In2Ge2O7 in Fd-3m; PBEsol (remark: without LO-TO splitting); highest-frequency Γ mode without LO–TO splitting 782 cm⁻¹
low cristobalite (SiO₂); TPSS (remark: doubtful: it includes the strain energy of another functional's geometry); total energy with respect to the I4/mmm structure -0.25 meV atom⁻¹
NiSc in Pm-3m, no. 221, -3% biaxial strain in the (001) plane; LDA (remark: doubtful); E(ε) − E(0) 18.45 meV atom⁻¹
chalcopyrite MgSiN2 in I-42d; SevenNet-l3i5 (machine-learned potential); c44 164.5 GPa; polycrystalline Poisson's ratio ν (Hill average) 0.266; longitudinal wave velocity of the polycrystalline aggregate 9.970 km/s; transverse elastic wave velocity in the polycrystal 5.630 km/s; Debye temperature from elastic constants 843.3 K [experiment: MgSiN2 (Pna21): Poisson's ratio = 0.237 (ceramic), longitudinal speed of sound = 10.33 km/s (polycrystal), transverse speed of sound = 5.99 km/s (polycrystal), Debye temperature = 900 K (polycrystal, from elastic constants)]
Sn₃GeSi₂N₈ in Pm, no. 6, +2% uniaxial strain along [001], other dimensions held; PBE; electron band mass 0.22 m_0
Pt₃TeSSe₄ in Cm, no. 8, at 3 GPa; rev-vdW-DF2; average volume per atom 20.1 Å³ per atom
HfWN₂ in P-6m2, no. 187; PBE; compression modulus 287 GPa
Ba₂PbGeF₁₂ in C2/m, no. 12, -3% uniaxial strain along [010]; PBEsol; average volume per atom 14.7 Å³ per atom
MgZnO₂ in R-3m, no. 166; r2SCAN; calculated direct band gap 3.676 eV [experiment: MgZnO2 (alloy, P63mc): band gap = 4.5 eV (film)]
CrNi₄ in I4/m, no. 87; PBEsol; average volume per atom 10.4 Å³ per atom
In₄GaSb₅ in R3m, no. 160; PET-OMat-S (machine-learned potential); G_Hill 17.65 GPa; VRH Young's modulus 46.00 GPa; c11 65.91 GPa; c12 27.98 GPa; c13 22.24 GPa; c33 74.64 GPa
HfZrSe4, sheet, +2% uniaxial strain along a shortest lattice vector; LDA; ionization potential (IP) 5.62 eV
zinc-blende InP in F-43m; LAK; average volume per atom 26.7 Å³ per atom [experiment: volume = 25.27 Å³/atom (diffraction)]
LiNiO₂ in I4₁/amd, no. 141; MACE-MPA-0 (machine-learned potential); total energy with respect to the R-3m structure 16.78 meV atom⁻¹
Ru6GeSn in R-3m; PBEsol; average volume per atom 14.4 Å³ per atom
CdHgZn₂S₄ in P3m1, no. 156, -2% biaxial strain in the (0001) plane; PET-MAD-S 1.6 (machine-learned potential); E(ε) − E(0) 6.017 meV atom⁻¹; average in-plane normal stress (+ tensile, − compressive) -2.193 GPa